Calculated properties

Ti2RuCoSb2 [R3m, No. 160] by SevenNet-0 (machine-learned potential) → bulk modulus 122 GPa
MgVO3 [Cmcm, No. 63] by HSE → largest spin moment on one atom 1.027 μB
CaCd2SSe2 [Imm2] by GGA-PBEsol → mean electron effective mass 0.16 m_e
Ti3InN [Pm-3m] by r²SCAN → reflectance at 589 nm 49.94 %, refractive index at 589 nm 4.279, extinction coefficient at 589 nm 2.515, refractive index at 193 nm 1.373, extinction coefficient at 193 nm 2.615
Ti3Co4Rh [R-3m] by GGA-PBEsol → formation energy -0.41 eV/atom
Sc5Ga3N8 [C222] by DFT-LDA (remark: doubtful) → mean electron effective mass 0.39 m_e
VCu8 [I4/mmm, No. 139] by r²SCAN+D3(BJ) (remark: not the ground state) → volume 11.6 Å³/atom
Ru3Co3Ni [I4mm, No. 107], -1.5% isotropic strain within the (001) plane by GGA-PBEsol → strain normal to the (001) plane 1.646 %
Ti3VC2P2 [P-3m1, No. 164], under uniaxial strain of +3.6% in the [0001] direction, other dimensions fixed by r²SCAN+D3(BJ) → density of states within about 0.4 eV of the Fermi level 0.447 states/eV per atom, energy relative to the unstrained cell 18.71 meV/atom, uniaxial stress, positive in tension 13.28 GPa
Co10NiPtAl4 [Imm2, No. 44], [100] axis strained uniaxially by -1.5% by GGA-PBEsol → density of states within about 0.4 eV of the Fermi level 1.207 states/eV per atom, spin polarisation near the Fermi level -61.79 %, largest spin moment on one atom 1.343 μB, energy relative to the unstrained cell 1.783 meV/atom, uniaxial stress, positive in tension -3.415 GPa
Ga4Al4TeSe7 [P3m1] by r²SCAN+D3(BJ) → mean electron effective mass 0.58 m_e
CsVAs2S7 [C2, No. 5] by HSE (remark: doubtful) → computed band gap 1.54 eV
LaSm3N4 [Pm-3m, No. 221], [110] axis strained uniaxially by -2.4% by GGA-PBEsol (remark: doubtful: the average over energy may be far from the value at the Fermi level itself, and can even change the other way) → density of states within about 0.2 eV of the Fermi level 2.465 states/eV per atom
ZrTaSnS6 [Cm] by r²SCAN → computed band gap 0.00 eV
ScGeSbSe4 [R3m, No. 160] by rev-vdW-DF2 → volume 24.9 Å³/atom
Ge6SSe2Te3 [C2/m], at 1.5 GPa by r²SCAN → volume 23.3 Å³/atom
Ag2SnS2Te [Cmc21, No. 36] by HSE → lattice constant a 12.51 Å, lattice constant b 7.425 Å, lattice constant c 7.111 Å, density 5.290 g/cm³, mean distance to the nearest neighbour 2.507 Å
Ga3Sb2 [R-3m, No. 166] by r²SCAN → volume 22.8 Å³/atom
Pb2Cd2SSe3 [R3m, No. 160] by HISS+SOC → computed smallest direct gap 1.609 eV
TaNbInSi [P-3m1] by r²SCAN → elastic constant C33 175.3 GPa, elastic constant C44 114.7 GPa, Poisson's ratio (Hill average) 0.297, longitudinal speed of sound in a polycrystal 4.808 km/s, transverse speed of sound in a polycrystal 2.585 km/s, elastic Debye temperature 321.1 K
IrIn2BiO8 [Cmmm, No. 65], -1.6% isotropic strain within the (001) plane by GGA-PBEsol → net magnetic moment 0.12 μB/atom
RbCdInCl6 [P312, No. 149] by DD-r²SCANH → computed band gap 6.99 eV
Ta2O5 [C2/m, No. 12] by DD-RSH-CAM → computed smallest direct gap 6.412 eV; vs expt.: Ta2O5 (Amm2): band gap = 4.0 eV (powder, diffuse reflectance)
FePdSb [P4/nmm, No. 129] by r²SCAN (remark: doubtful: two programs disagree under PBEsol) → reflectance at 589 nm 53.49 %, refractive index at 589 nm 2.564, extinction coefficient at 589 nm 3.058
PbMg5Se4Te2 [P3m1, No. 156] by r²SCAN → mean electron effective mass 0.93 m_e
La2Pd3CuGa4 [P-4m2, No. 115] by GGA-PBEsol → volume 18.9 Å³/atom
CaSrTi2O6 [I-42m, No. 121], at p = 4 GPa by evGW@r²SCAN → computed smallest direct gap 4.707 eV
La2RuGa10 [I4/mmm, No. 139] by GGA-PBEsol → formation energy -0.49 eV/atom
C10H6Br6N2O2 [P-1, No. 2] by rVV10 (remark: without LO-TO splitting) → highest zone-center phonon frequency 3378 cm-1
ScF3 [P63/mmc, No. 194], in the unit cell of YF3 by r²SCAN → hole mass (harmonic mean over directions) 2.635 m_e
Zr2PtSi2 [Immm, No. 71] by r²SCAN → formation energy -1.10 eV/atom
α-O [C2/m], +2% uniaxial strain along [010], other dimensions held by HISS (remark: doubtful: a control may not isolate what it is meant to, or may not be quite as described) → computed band gap 5.69 eV